Comparing methods with experiment: lattice constant a

Pu2C3-type Lu2C3 (I-43d): calculated: r2SCAN meta-GGA 7.991 Å | expt.: 8.035 Å; 8.035 Å (Pu2C3 type, prepared at 70 kbar, 1300 C, X-ray diffraction)
CaNi2As2 (I4/mmm): calculated: DFT (PBEsol) 4.036 Å; r2SCAN meta-GGA 4.053 Å; DFT (PBE) 4.102 Å | expt.: 4.055 Å (collapsed-tetragonal ThCr2Si2-type, single crystal, 300 K, single-crystal XRD); 4.053 Å
PrVO4 (I41/amd): calculated: PBE+U 7.484 Å | expt.: 7.363 Å (powder); 7.37 Å (powder XRD)
alpha-Tb: calculated: DFT (PBEsol) 3.469 Å; r2SCAN meta-GGA 3.625 Å; DFT (PBE) 3.633 Å | expt.: 3.599 Å; 3.606 Å (α, close-packed hexagonal, 297 K)